Simulation summary

We ran rigid-ion Morse (force field) on Ba2TiSnO6 (No. 225) (+2.4% biaxial strain in (001), no Poisson relaxation) (remark: without LO-TO splitting) and found that its top optical phonon is 739 cm-1.
When Sc5AlN6 (Cm) is calculated with r2SCAN, the calculated band gap is 1.09 eV.
We ran PBE on HfZr2N3 (No. 187) and found that its calculated band gap is 0.00 eV.
When InGaAlN3 (No. 8) (+3% [100] uniaxial strain) is calculated with PBE, the mean electron mass is 0.14 m_e.
When Pt2InSb (No. 31) is calculated with rev-vdW-DF2, the density of states within about 0.2 eV of the Fermi level is 0.331 states/eV per atom.
We ran MACE-MPA-0 (machine-learned potential) on L12 MgAg3 (+1.5% biaxial strain in (001), no Poisson relaxation) and found that its energy relative to the unstrained cell is 3.530 meV/atom and its mean in-plane stress, positive in tension is 2.002 GPa.
We ran PBEsol on sodium niobium oxide (No. 161) and found that its lattice constant a is 5.489 Å, its lattice constant c is 13.70 Å, its density is 4.567 g/cm³ and its mean distance to the nearest neighbour is 1.998 Å. In the lab, it shows a = 5.481, c = 13.685 Å (12 K, neutron powder diffraction). In the lab, NaNbO3 (orthorhombic, Pbcm) shows a density of 4.55 g/cm³.
We ran PBE on SiSn (No. 13) and found that its density of states within about 0.2 eV of the Fermi level is 0.451 states/eV per atom and its mean Fermi velocity is 9.320 10⁵ m/s.
When In2PAs (No. 115) (biaxial ε∥ = +3%, (001) plane) is calculated with PBE, the volume is 28.7 Å³/atom.
When TiAlNb5Ru7 (No. 38) is calculated with PBE, the volume is 15.5 Å³/atom.
When GaAl5P3Sb3 (No. 8) (+1% [010] uniaxial strain) is calculated with LDA, the lattice constant a is 21.11 Å, the lattice constant b is 4.124 Å, the lattice constant c is 7.079 Å, the density is 3.779 g/cm³, the mean distance to the nearest neighbour is 2.434 Å and the shortest distance from P to its first shell of neighbours is 2.355 Å.
We ran MS2 on lithium vanadium disulfide (No. 12) and found that its net moment is 0.00 μB/atom.
When CdBeZn2Se2Te2 (No. 35) is calculated with PBE, the calculated band gap is 1.12 eV.
When Sc3GaAs4 (No. 156) is calculated with MACE-MPA-0 (machine-learned potential) (remark: doubtful; without LO-TO splitting), the top optical phonon is 233 cm-1.
We ran rev-vdW-DF2 on AlIn2N3 (Cmcm) (remark: doubtful) and found that its hole mass (harmonic mean over directions) is 0.197 m_e.
We ran EAM (force field) on Fe2Ni3Ag3 (No. 99) (remark: doubtful: it relaxed to a cell whose proportions differ from the given one's by over 8%) and found that its lowest optical phonon at the zone centre (negative if imaginary) is 96.13 cm⁻¹.